Formula; Space group; System; Functional; Remark; Highest optical phonon frequency at Γ [1/cm]; measured
Sr3Ti2SnO9; P-3m1; -; MACE-MPA-0 (machine-learned potential); without LO-TO splitting; 784; -
2H-silicon carbide; -; -; PET-OMat-S (machine-learned potential); without LO-TO splitting; 810; SiC (3-layer polytype, F-43m): highest zone-centre phonon 795 cm⁻¹ (Raman)
InGaN2; P-4m2; -; GFN1-xTB (tight binding); without LO-TO splitting; 437; -
Ce₄AuPdCu₂; Pmmm; -; PET-OMat-S (machine-learned potential); without LO-TO splitting; 176; -
Ga (gallium); Cmce; biaxially strained by +2.4% in the (100) plane; DFT-PBEsol; without LO-TO splitting; 235; unstrained Ga (Cmce): highest zone-centre phonon 246 cm⁻¹ (Raman scattering)
B1 cesium bromide; -; biaxially strained by -1.5% in the (001) plane; MACE-MPA-0 (machine-learned potential); without LO-TO splitting; 82; unstrained CsBr (Pm-3m): highest zone-centre phonon 76.39 cm⁻¹ (measured phonon dispersion)
PdTe₂ (palladium ditelluride); -; freestanding sheet, biaxially strained in plane by -1%; DFT-PBEsol; without LO-TO splitting; 229; -
BiScSTe₂; R3m; -; MACE-MPA-0+D3(BJ) (machine-learned potential); without LO-TO splitting; 227; -
Sn4GeC3; P-43m; -; MACE-MPA-0 (machine-learned potential); without LO-TO splitting; 493; -
Hf₂MoRu₃Si₃; Amm2; -; PET-OMAD-S (machine-learned potential); without LO-TO splitting; 433; -
Gd2SiWO8; I-4; -; PET-OMat-S (machine-learned potential); without LO-TO splitting; 859; -
La₄PdCoO₈; C2/m; -; MACE-MPA-0 (machine-learned potential); without LO-TO splitting; 700; -